## BeZr2 in I4/mcm
linear response in PBEsol results
electron-phonon coupling λ: 0.87

## NbSiSb in P4/nmm
vdW-DF-cx results
volume: 18.1 Å³ per atom

## BaGaSi in P63/mmc
linear response in PBEsol results
electron-phonon coupling λ: 1.13

## NaSnP in P63mc
rev-vdW-DF2 results
net magnetic moment: 0.00 μB per atom

## CNa2O3 in Cc
PBEsol results
volume: 11.5 Å³ per atom
lab value: CNa2O3 (C2/m): volume 11.56 Å³/atom (295 K, diffraction)

## CuS2TlZn in I-4m2
r2SCAN+rVV10 results
net magnetic moment: 0.00 μB per atom

## ClF6HK2 in P21/c
HSE06 results
volume: 16.7 Å³ per atom

## half-Heusler BiLiMg, temperature: 300
Boltzmann equation in r2SCAN results
mean lattice thermal conductivity in r2SCAN at 300 K: 7.4 W/(m K)
lab value: thermal conductivity 5.2 W/(m K) (single crystal, 300 K, thermal transport on a homemade instrument)